{"formula": "NaCl2", "sg": "I4/mmm, tetragonal", "xc": "MACE-MPA-0 (machine-learned potential)", "remark": "without LO-TO splitting", "highest zone-center phonon frequency [cm⁻¹]": 476}
{"formula": "MgPb4Se4S", "sg": "Immm, orthorhombic", "xc": "r²SCAN", "volume [Å³ per atom]": 27.3}
{"formula": "Cs4Ca2MgZnAs4", "sg": "I-42m, tetragonal", "xc": "GGA-PBEsol", "transverse speed of sound in a polycrystal [km/s]": 1.760, "elastic Debye temperature [K]": 183.5}
{"formula": "NbZn2Ag", "sg": "P4/mmm, tetragonal", "xc": "LDA", "calculated band gap [eV]": 0.00}
{"formula": "In2AlAsSb2", "sg": "P3m1, trigonal", "xc": "HSE", "calculated smallest direct gap [eV]": 0.208}
{"formula": "K2NbRuO6", "sg": "Fm-3m, cubic", "xc": "GGA-PBEsol", "calculated band gap [eV]": 0.00}
{"formula": "Cd3Mg2S5", "sg": "I-4m2", "xc": "GGA-PBEsol", "formation energy [eV per atom]": -0.95}
{"formula": "AgI", "sg": "Cmme", "xc": "r2SCAN+D3(BJ)", "remark": "without LO-TO splitting", "highest zone-center phonon frequency [cm⁻¹]": 203, "expt.": "AgI (P63mc): highest zone-centre phonon 112 cm⁻¹ (nanostructure, Raman scattering)"}